1. Sn2Ir (space group Fm-3m): optB88-vdW volume per atom 22.3 Å³/atom; vs measured: volume = 21.22 Å³/atom (diffraction)
2. LBO (LiB3O5) (space group Pna21): r²SCAN volume per atom 8.9 Å³/atom; vs measured: volume = 8.90 Å³/atom (293 K, diffraction)
3. α-stannous oxide (space group P4/nmm): r²SCAN+rVV10 volume per atom 17.2 Å³/atom; vs measured: volume = 17.46 Å³/atom (diffraction)
4. L12 Rh3Nb: r²SCAN volume per atom 14.4 Å³/atom; vs measured: volume = 14.43 Å³/atom (diffraction)
5. skutterudite iridium triantimonide: SCAN volume per atom 24.9 Å³/atom; vs measured: volume = 24.73 Å³/atom (diffraction)
6. Zn2MoO4(SeO3) (space group P21): r²SCAN+D4 volume per atom 13.6 Å³/atom; vs measured: volume = 13.87 Å³/atom (293 K, diffraction)
7. enargite-type copper thiophosphate: rVV10 volume per atom 17.9 Å³/atom; vs measured: volume = 17.52 Å³/atom (diffraction)
8. SeCl4 (space group C2/c): r²SCAN-L volume per atom 28.1 Å³/atom; vs measured: volume = 27.18 Å³/atom (diffraction)
9. ZrSe3 (space group P21/m): GGA-PBE volume per atom 26.6 Å³/atom; vs measured: volume = 23.74 Å³/atom (diffraction)
10. carobbiite (potassium fluoride): revPBE+D3 volume per atom 19.8 Å³/atom; vs measured: volume = 19.11 Å³/atom (diffraction)
11. Gd5Si3 (space group P6_3/mcm): HSE volume per atom 25.6 Å³/atom; vs measured: volume = 25.19 Å³/atom (diffraction)
12. CuF (space group F-43m): GGA-PBEsol volume per atom 13.5 Å³/atom
13. Ta2K3AsS11 (space group Cc): rVV10 volume per atom 24.7 Å³/atom; vs measured: volume = 24.22 Å³/atom (100 K, diffraction)
14. spinel ZnCr2S4 (space group Fd-3m): PBE+U volume per atom 18.4 Å³/atom; vs measured: volume = 17.72 Å³/atom (diffraction)
15. normal spinel ZFO: PET-OMATPES (a learned potential that was trained on r²SCAN), at its own relaxed structure and not DFT's volume per atom 10.7 Å³/atom; vs measured: volume = 10.74 Å³/atom (diffraction)
16. cubic europium difluoride: vdW-DF3-opt2 volume per atom 16.2 Å³/atom; vs measured: volume = 16.23 Å³/atom (diffraction)
17. orthorhombic lithium indium sulfide: revPBE+D3 volume per atom 21.9 Å³/atom; vs measured: volume = 22.43 Å³/atom (diffraction)
18. zircon dysprosium vanadate: B3LYP volume per atom 13.6 Å³/atom; vs measured: volume = 13.34 Å³/atom (diffraction)
19. AgZr2 (space group I4/mmm): DFT-LDA volume per atom 19.9 Å³/atom; vs measured: volume = 21.08 Å³/atom (diffraction)
20. cementite (iron carbide) (space group Pnma): HSE volume per atom 10.2 Å³/atom; vs measured: volume = 9.67 Å³/atom (100 K, diffraction)
21. Au2Er (space group I4/mmm): BEEF-vdW volume per atom 21.2 Å³/atom; vs measured: volume = 19.94 Å³/atom (diffraction)
22. kesterite copper zinc tin sulfide: r²SCAN+D4 volume per atom 19.6 Å³/atom; vs measured: volume = 20.02 Å³/atom (293 K, diffraction)
23. CaZn2 (space group Imma): B3LYP volume per atom 22.3 Å³/atom
24. C15 Fe2Zr (space group Fd-3m): r²SCAN+D3 volume per atom 14.7 Å³/atom; vs measured: volume = 14.83 Å³/atom (diffraction)